Computed values

According to rMS-RPBEl, Cd₂Ir₃Zr₂ [R3̄m] (+1.2% [11̄00] uniaxial strain) has a D(E) averaged from about 0.2 eV below to about 0.2 eV above E_F of 0.507 states/eV per atom.

At the BLYP level, Cu₇Co [Fm3̄m] (remark: not the ground state) shows a D(E) averaged from about 0.2 eV below to about 0.2 eV above E_F of 0.631 states/eV per atom, a spin polarization P close to the Fermi level of -48.61 % and a largest single-site spin moment (m_max) of 1.017 μ_B.

At the GGA-PBEsol level, Ge₅S₄Se [C2/m] shows a wavenumber of the lowest-lying optical phonon at the Brillouin zone centre (negative if imaginary) of -90.21 cm^-1.

According to HSE, cubic perovskite YbCsCl₃ [Pm3̄m] has a computed smallest valence-to-conduction band gap at the same k-point of 3.167 eV.

At the N12 level, BaSr3Ni4Si4 [I4mm] (at 3 GPa) shows a volume per atom of 19.4 A^3/atom.

At the LDA level, AlGaScN₃ [P3m1] shows a reciprocal of the direction-averaged inverse hole effective mass of 0.673 m₀.

At the evGW0@r2SCAN level, CuPt-ordered AlGaAs₂ [R3m] (+1.5% (0001) biaxial strain, out-of-plane dimension fixed) shows a computed smallest valence-to-conduction band gap at the same k-point of 1.664 eV.

At the r²SCAN level, WGaBiO₆ [P312] shows a reciprocal of the direction-averaged inverse hole effective mass of 0.567 m₀.

According to r2SCAN+D3(BJ), VTaO₅ [P1̄] has a volume per atom of 10.9 A^3/atom. Experimentally, VTaO5 (Pnma) has a volume of 16.19 Å³/atom (diffraction).

According to PET-OMat-S (machine-learned potential), AgZn₂CoMg₂ [C2/m] has a bulk elastic modulus of 78 GPa.

According to HSEsol, Pd3MgIn2 [P-3m1] (remark: doubtful: it includes the strain energy of another functional's geometry) has a ΔH_mix relative to PdIn (Pm3̄m) and PdMg (Pm3̄m) of -49.15 meV per atom.

At the HISS level, SrBaFr₂F₆ [Fm3̄m] (under biaxial strain of +2% in the (111) plane) shows a wavenumber of the lowest-lying optical phonon at the Brillouin zone centre (negative if imaginary) of -64.81 cm^-1.

At the r2SCAN+D3(BJ) level, Al₂InS₃ [C2/m] shows a wavenumber of the lowest-lying optical phonon at the Brillouin zone centre (negative if imaginary) of 60.34 cm^-1.

According to HSE, Ca2O5I [C2] has a volume per atom of 16.0 A^3/atom.

At the GGA-PBEsol level, TiSi₂O₆ [C2] shows a volume per atom of 14.7 A^3/atom.

At the GGA-PBEsol level, PbZn₂O₄ [Cmmm] shows a formation energy from the elements of -1.23 eV per atom.

At the PET-OMAD-S (machine-learned potential) level, Al₂PtIr [Cmme] shows a θ_D^el of 350.6 K.

According to vdW-DF-C09, Zn₂CdSTe₂ [I4̄m2] (-3% [001] uniaxial strain) has a volume per atom of 26.4 A^3/atom.

At the LDA level, Mo₂TiSi₂C₅ [R3m] shows a D(E) averaged from about 0.2 eV below to about 0.2 eV above E_F of 0.419 states/eV per atom.

At the HSE06+D3(BJ) level, Bi₄Se₄IBr₃ [Cm] shows a formation energy from the elements of -0.66 eV per atom.

At the r²SCAN level, lutetium monosilicide (LuSi) [Cmcm] shows a unit-cell parameter a of 4.136 Å, a b of 10.23 Å, a c-axis length of 3.749 Å, a mass density of 8.501 g/cm³ and a mean nearest-neighbor separation of 2.668 Å. In experiments on it, a = 4.15, c = 3.75 Å (on the paper's own axes) and the density is 8.461 g/cm³ (X-ray).

At the PET-OMat-S (machine-learned potential) level, CuNi [R3̄m] (remark: without LO-TO splitting) shows a highest optical phonon frequency at Γ of 282 cm^-1.

According to mBEEF, BiSb₃Se₂Te₄ [R3m] (remark: doubtful: it includes the strain energy of another functional's geometry) has a formation energy from the elements of -0.16 eV per atom.

At the r²SCAN level, InGaF₄ [C2/c] (remark: without LO-TO splitting) shows a highest optical phonon frequency at Γ of 597 cm^-1.

According to GGA-PBEsol, TiZrNSe [R3m] has a wavenumber of the lowest-lying optical phonon at the Brillouin zone centre (negative if imaginary) of 178.2 cm^-1, a phonon-limited basal-plane resistivity at 300 K of 28.79 μΩ·cm, a c-axis ρ_e-ph at 300 K of 33.60 μΩ·cm, an electron-phonon coupling parameter of 0.571 and an electron mean free path (EMFP) at 300 K of 4.126 nm.

According to r²SCAN, AuBa₂O₄ [I4/mmm] has a mass density of 7.761 g/cm³, a mean nearest-neighbor separation of 2.221 Å, a unit-cell parameter a of 4.195 Å, a c-axis length of 13.02 Å and an average distance from the Au site to its 6 nearest neighbors of 2.079 Å.

At the HSEsol level, Al₅Nb₃ [Fmm2] shows a volume per atom of 16.4 A^3/atom.

According to HSE, Sc₃MgN [Pm3̄m] has a D(E) averaged from about 0.2 eV below to about 0.2 eV above E_F of 0.492 states/eV per atom.

At the HSEsol level, CuNiLaCa [Amm2] shows a volume per atom of 22.8 A^3/atom.

According to rVV10, Zr₃Te₂ [I4/mmm] has a volume per atom of 26.4 A^3/atom.

At the r²SCAN level, WBaF₆ [R3̄m] shows a mean nearest-neighbor separation of 2.055 Å and an average distance from the W site to its 6 nearest neighbors of 1.952 Å.

At the GGA-PBEsol level, Hg₃BeMg₂Se₃Te₃ [Cm] shows a formation energy from the elements of -0.48 eV per atom.